Computed values

orthorhombic SnS (space group Pnma) by HSE06 → cell volume per atom 25.1 Å3/atom; vs experiment: volume 24.19 Å³/atom (diffraction)
MgBeI4 (space group I-4) by LDA → cell volume per atom 33.9 Å3/atom
In2(CN2)3 (space group C2/m) by r²SCAN+rVV10 → lowest zone-center optical phonon frequency 115 cm^-1, maximum phonon frequency ω_max at Γ (with NAC) 2262 cm^-1
Lu2Ir2Si (space group Immm) by r²SCAN+rVV10 → formation energy per atom -1.03 eV/atom
Zr2AsTe (space group P63/mmc) by r2SCAN → 300 K resistivity of 8-nm-wide square nanowires calculated with the r²SCAN functional 49.6 μΩ·cm
Ca2NiRhH5 (space group P4/mmm) by PBEsol → total magnetic moment per atom 0.00 μB/atom
Mg3MoO6 (space group R3) by r²SCAN+U → cell volume per atom 10.5 Å3/atom
KC2O3F3 (space group P1) by r2SCAN → volumetric mass density 2.14 g/cm^3, energy relative to competing phases 99 meV atom⁻¹, cohesion energy 4.79 eV/atom